DFT results

We ran r²SCAN on Ni8AlB2 [C2/m] and found that its plasma frequency is 3.41 eV, its rms Fermi velocity is 2.74 ×10⁵ m/s, its resistivity times mean free path is 12.6 ×10⁻¹⁶ Ω m², its lowest plasma frequency is 3.15 eV, its highest plasma frequency is 3.80 eV and its resistivity times mean free path along best axis is 10.7 ×10⁻¹⁶ Ω m².
When rutile molybdenum(IV) oxide [P42/mnm] is calculated with r²SCAN+U, the electrons per atom (filled shells, Mo 4d) is 3.7, the band centre from the Fermi level (filled shells, Mo 4d) is -4.04 eV, the electrons per atom (filled shells, O 2p) is 4.9 and the band centre from the Fermi level (filled shells, O 2p) is -4.61 eV.
When LaRuCu [Imma] is calculated with r²SCAN, the unscreened plasma energy of free electrons is 3.92 eV, the least unscreened plasma energy over polarisations is 2.91 eV, the lowest plasmon is 10.64 eV, the plasmonic quality −ε1/ε2 at 633 nm is 0.04, the sunlight absorbed by an opaque piece is 39 % and the daylight through a 10 nm film is 17 %.
When triclinic FrAs2Se4 [P-1] is calculated with r²SCAN+rVV10, the theoretical least direct gap is 1.69 eV, the theoretical band gap with spin-orbit coupling is 1.47 eV and the theoretical least direct gap with spin-orbit coupling is 1.65 eV.
We ran r²SCAN on MgTi2 [Cmcm] and found that its nearest neighbours (Ti–Ti) is 2.83 Å and its nearest neighbours (Mg–Mg) is 2.88 Å.
When rhombohedral intermetallic Sc3IrZn8 [R3m] is calculated with r²SCAN, the states at Fermi level with spin-orbit coupling is 0.37 per eV per atom and the cohesive energy with spin-orbit coupling is 2.92 eV/atom.
When tetragonal intermetallic Sc4RuCu3 [P4/mmm] is calculated with r²SCAN, the interband ε2 (3 eV) is 8.3 and the interband ε2 (5 eV) is 8.6.
When orthorhombic TlAuBr3 (thallium gold bromide) [Cmc21] is calculated with r²SCAN+rVV10, the interband ε2 (3 eV) is 1.5 and the interband ε2 (5 eV) is 5.8.
We ran r²SCAN on rhombohedral BaPd4O8 (barium palladium oxide) [R-3m] and found that its electron density of states mass is 15 m_e, its effective density of conduction states at 300 K is 1.5e+21 per cm³, its distance to the next conduction band of its spin is 0.00 eV, its hole mass is 5.1 m_e, its hole density of states mass is 6.6 m_e and its effective density of valence states at 300 K is 4.2e+20 per cm³.
When monoclinic RbFeNbS3 (rubidium iron niobium sulfide) [P21/m] is calculated with r²SCAN, the field gradient Vzz (Rb) is -5.69 ×10²¹ V/m², the field gradient's asymmetry (Rb) is 0.52, the quadrupole coupling size (Rb) is 18.4 MHz, the highest NQR line (Rb) is 9.58 MHz, the field gradient Vzz (Fe) is -1.77 ×10²¹ V/m² and the field gradient's asymmetry (Fe) is 0.31.
We ran r²SCAN on Zn2TiO4 [P4322] and found that its shear modulus is 65.6 GPa, its Young's modulus is 175 GPa, its Poisson ratio is 0.34, its density is 5.34 g/cm³, its hydrostatic bulk modulus is 179 GPa and its universal anisotropy index is 0.67. As measured, Zn2TiO4 (alloy, Fd-3m) has a bulk modulus of 162 GPa (synchrotron XRD in a diamond-anvil cell). As measured, Zn2TiO4 (spinel, Fd-3m) has a density of 5.295 g/cm³ (X-ray density).
We ran r²SCAN on trigonal intermetallic Hf2ZrTaFe8 [P3m1] and found that its energy of formation is -0.18 eV per atom.
When Ca4MgAl2Si3O14 [P1] is calculated with r²SCAN, the field gradient Vzz (Mg) is 1.09 ×10²¹ V/m², the field gradient's asymmetry (Mg) is 0.94, the quadrupole coupling size (Mg) is 5.23 MHz and the highest NQR line (Mg) is 1.40 MHz.
We ran r²SCAN on tetragonal intermetallic Sr4AgZn [P4/mmm] and found that its absorption of a small sphere in water (400 to 700 nm) is 54 μm²/μm³ and its absorption of a small sphere in water (700 to 1350 nm) is 7.5 μm²/μm³.
When GdTa7O19 [P-6c2] is calculated with r²SCAN, the other spins edge below the valence band top is 0.00 eV and the other spins edge above the conduction band bottom is 0.03 eV.
When rhombohedral intermetallic Zr2MnZn16 [R3m] is calculated with r²SCAN, the nearest neighbours (Zn–Zn) is 2.47 Å, the nearest neighbours (Mn–Zn) is 2.62 Å, the nearest neighbours (Zr–Zn) is 2.95 Å and the nearest neighbours (Zr–Mn) is 3.00 Å.
We ran r²SCAN on Ba2YbSbO6 [Fm-3m] and found that its elastic constant (C11) is 287 GPa, its elastic constant (C12) is 77.7 GPa and its elastic constant (C44) is 76.5 GPa.
We ran r²SCAN on La2PdZn3Ga4 [P-4m2] and found that its volume is 19.5 Å³ per atom.
When monoclinic CaZn2Ge2 (calcium zinc germanide) [C2/m] is calculated with r²SCAN, the nearest neighbours (Ge–Ge) is 2.51 Å, the nearest neighbours (Zn–Ge) is 2.53 Å and the nearest neighbours (Ca–Ge) is 3.09 Å.
We ran r²SCAN on cubic Zr2Co6B (zirconium cobalt boride) [Fm-3m] and found that its magnetisation is 0.31 T and its spin polarisation at Fermi level is -85 %.
We ran r²SCAN+rVV10 on triclinic C28H34 [P-1] and found that its electron density of states mass is 7.7 m_e, its effective density of conduction states at 300 K is 5.4e+20 per cm³, its distance to the next conduction band is 0.49 eV, its hole mass is 5.0 m_e, its hole density of states mass is 6.3 m_e and its effective density of valence states at 300 K is 4e+20 per cm³.
We ran r²SCAN on the 119Sn Mössbauer spectrum of FeSn2F6 [P21/c] and found that its isomer shift against CaSnO3 or SnO2 (Sn) is 3.38 mm/s, its quadrupole splitting (Sn) is 1.97 mm/s, its field gradient Vzz (Sn) is -23.7 ×10²¹ V/m² and its field gradient's asymmetry (Sn) is 0.09.
When monoclinic CaBi2O4 (calcium bismuth oxide) [C2/m] is calculated with r²SCAN, the bulk modulus is 50 GPa.
We ran r²SCAN on Ni5Zn [C2/m] and found that its mean Bader basin volume (Ni) is 10.9 Å³ and its mean Bader basin volume (Zn) is 10.6 Å³.